First-principles data

CoNbSi [P4/nmm]; vdW-DF-cx; near-Fermi-level density of states (DOS, window half-width ≈ 0.2 eV): 0.481 states/eV per atom
SrPd2Sb [Pnma], (001) surface, 9.5 Å film; PBEsol; surface energy: 1.01 J m⁻²
Ti2N [P-31m]; BEEF-vdW (remark: doubtful: it includes the strain energy of another functional's geometry); enthalpy of formation: -1.20 eV/atom [measured: Ti2N (P42/mnm): formation enthalpy -397.4 kJ/mol (handbook value quoted as experimental)]
AlCu3(10-10) surface [P63/mmc], 8.9 Å film; MGGAC; near-Fermi-level density of states (DOS, window half-width ≈ 0.2 eV): 0.280 states/eV per atom
Ir7V [Fm-3m], O_i^0 center, 32-atom cell, Ir-rich; vdW-DF-cx (remark: doubtful: it includes the strain energy of another functional's geometry); ΔE_f: 0.74 eV
Sc5Co4Cu [P4/mmm], (101) surface, 12.0 Å film; PBEsol; work function Φ: 3.62 eV
AlGa3As3Sb(11-20) surface [R3m], 10.2 Å film; PBEsol; electron affinity (EA): 4.35 eV
BaCaMo2O8 [I-4]; WC (remark: doubtful: it includes the strain energy of another functional's geometry); enthalpy of formation: -2.56 eV/atom
PdRhIr [P-3m1]; BEEF-vdW; near-Fermi-level density of states (DOS, window half-width ≈ 0.2 eV): 1.317 states/eV per atom
W2Ba3O9 [R-3c], Te_W center, 1 in 4; HSE06; ΔE_sub: 4.99 eV
Y6AsN2S2(110) surface [C2/m], 5.3 Å film; r²SCAN+D3(BJ); surface energy: 1.34 J m⁻²
Ca3STe2 [P-3m1]; HSE06; calculated E_gap: 2.22 eV
In7GaP7Sb [Cm], neutral Sb-on-P antisite (site 5 of 7), 32-atom cell, from the pure elements; SevenNet-l3i5 (machine-learned potential); ΔE_f: 0.52 eV
CdMg2O3(010) surface [Cc], 10.1 Å film; r²SCAN+D3(BJ)-ATM; surface energy: 1.40 J m⁻²
L21 SnRu2Zr, V_Sn^0 center, 32-atom cell, from the pure elements; PET-OMAD-S (machine-learned potential); ΔE_f: 4.68 eV
IrGe2 [Fm-3m], Sb_Ge center, 1 in 16; BLYP; near-Fermi-level density of states (DOS, window half-width ≈ 0.4 eV): 0.413 states/eV per atom
Hf2SSe3 [P2/m], two-dimensional structure, 1 layer; HSE06+D3; ionisation energy: 6.23 eV
beta-MoGe2, Pb_Mo center, 20% Pb; mBEEF; near-Fermi-level density of states (DOS, window half-width ≈ 0.4 eV): 0.421 states/eV per atom
PtSnGe(110) surface [F-43m], 11.0 Å film; HSE06; work function Φ: 4.65 eV
Pd14FeNb [P4/mmm], V_Pd^0 center (site 3 of 5), 32-atom cell; r²SCAN+rVV10; near-Fermi-level density of states (DOS, window half-width ≈ 0.4 eV): 0.921 states/eV per atom; spin polarisation in the vicinity of the Fermi level: -14.57 %; maximum spin magnetic moment on a single atom: 3.600 μB
Ga5PSb4 [Imm2]; PBEsol; average volume per atom: 26.6 Å^3/atom
W5MoNb4Ta2 [Cm]; PET-MAD-S 1.6 (machine-learned potential); enthalpy of formation: -0.05 eV/atom
TaZr5AsN5 [P1], middle pair; HSE06; near-Fermi-level density of states (DOS, window half-width ≈ 0.4 eV): 0.267 states/eV per atom
Rb3LuSc2Po6 [C2/m]; r²SCAN+D3(BJ)-ATM+SOC; excess enthalpy over a mechanical mixture of R-3m RbScPo2 and R-3m RbLuPo2: 1.567 meV/atom